Calculated properties

- ordered In₀.₅Al₀.₅Sb (Cm, monoclinic), (010) facet, 8.4 Å film: PBEsol electron work function 4.4 eV
- Sn₂SrO₃ (Cmcm, orthorhombic): HSEsol theoretical band-gap energy 0.9 eV
- Na₂RbCsS₂ (P4mm, tetragonal): PBEsol theoretical band-gap energy 2.4 eV
- Mg6Pt5Ag, (001) film, about 14 Å thick ({101} on the underlying tetragonal axes), with Zn for the outermost Mg: PBEsol electronic density of states near the Fermi level (within about 0.2 eV) 0.288 states/eV per atom
- LuLaO₃ (P3m1, trigonal), (112̄0) facet, 3.7 Å film: HSE06@PBE theoretical band-gap energy 4.4 eV [observed: bulk LuLaO3 (perovskite, Pnma): optical gap 5.6 eV]
- AlWO₄ (Cmmm, orthorhombic), Ta substitutional on W, 1 in 4: r2SCAN unit cell dimension a 6.343 Å, b-axis length 6.601 Å, c-axis length 2.869 Å, mean dopant–neighbour distance over the 6 closest atoms 1.990 Å, ΔV_atom/V_atom 1.133 %
- Al₅PAsSb₃ (R3m, rhombohedral), Zn substitutional on Al (next to 3 P and 1 Sb), 1 in 20: HSE06 (remark: doubtful: it includes the strain energy of another functional's geometry) substitution energy E_sub 0.9 eV
- MgBaF₄ (Cmcm, orthorhombic), (010) facet, 14.4 Å film: r2SCAN+SOC theoretical band-gap energy 7.7 eV [observed: bulk MgBaF4 (Cmc21): optical gap 9.5 eV (absorption onset from transmission and excitation spectra)]
- GaInB₂N₄ (I4̄2m, tetragonal), neutral Ga on the B site, 72-atom cell: HSE06 mean outward relaxation of the nearest neighbours around the defect 0.296 Å, displacement d_max of the most displaced host atom 0.297 Å
- LaPt2Ag3 (P6/mmm), Y substituting for La, 1 in 6: PBEsol electronic density of states near the Fermi level (within about 0.4 eV) 0.342 states/eV per atom
- AuMg₃N (Pm3̄m, cubic), Cl substitutional on N, 1 in 8: PBEsol (remark: doubtful) electronic density of states near the Fermi level (within about 0.4 eV) 0.312 states/eV per atom
- Cr₂Se₂ClI (Pmm2, orthorhombic), nanosheet, 2 layers: MS-B86bl net spin moment 1.0 Bohr magnetons per atom